[SCAN] Cs2SCl4Br2 (I4/mmm): harmonic mean of the directional hole effective masses = 2.070 m0
[DFT (r2SCAN)] Zn3SnS4 (Pm-3m): density of states N(E) averaged over approximately E_F ± 0.2 eV = 0.164 states/eV per atom
[M06-2X] tetragonal SnRaLiNaS4 (I-4), using the NaLiRaSnSe4 cell parameters: calculated direct band gap = 5.391 eV, median photon energy hν for optical transitions = 9.126 eV
[SevenNet-0 (machine-learned potential)] P3-type VNaS2, +2% [11-20] uniaxial strain (remark: not the ground state): volume = 18.5 A^3/atom; vs expt.: unstrained VNaS2 (R3m): volume 16.98 Å³/atom (diffraction)
[DFT-PBEsol] tetragonal Mg6ScY (P4/mmm): E_form = -0.05 eV atom⁻¹
[WC] rhombohedral Sn2Ge5Se7 (R-3m) (remark: doubtful: it includes the strain energy of another functional's geometry): E_form = -0.34 eV atom⁻¹
[DFT (r2SCAN)] tetragonal Sn2Co (I4/mcm), -2.25% [001] uniaxial strain: density of states N(E) averaged over approximately E_F ± 0.2 eV = 0.416 states/eV per atom, E_strain = 5.367 meV per atom, longitudinal stress in uniaxial tension (+) or compression (−) = -4.460 GPa
[DFT (r2SCAN)] orthorhombic PbSrCu2Lu2Se6 (Amm2): volume = 23.7 A^3/atom
[DFT (r2SCAN)] tetragonal AlRh2Ti (P4/mmm): density of states N(E) averaged over approximately E_F ± 0.2 eV = 0.658 states/eV per atom, average Fermi velocity = 3.359 10⁵ m/s
[DFT-PBEsol] orthorhombic ordered Ga0.625Al0.375P0.125Sb0.875 (Pmm2): volume = 27.6 A^3/atom
[MACE-MPA-0 (machine-learned potential)] rhombohedral ZrBaPI (R3m): compression modulus = 34 GPa
[PBEsol+DMFT] rhombohedral ZrMnY2S6 (R3), -0.8% biaxial strain parallel to (10-10): largest screened d-shell local moment in the paramagnetic phase = 4.748 μB, largest instantaneous d-electron local moment = 4.775 μB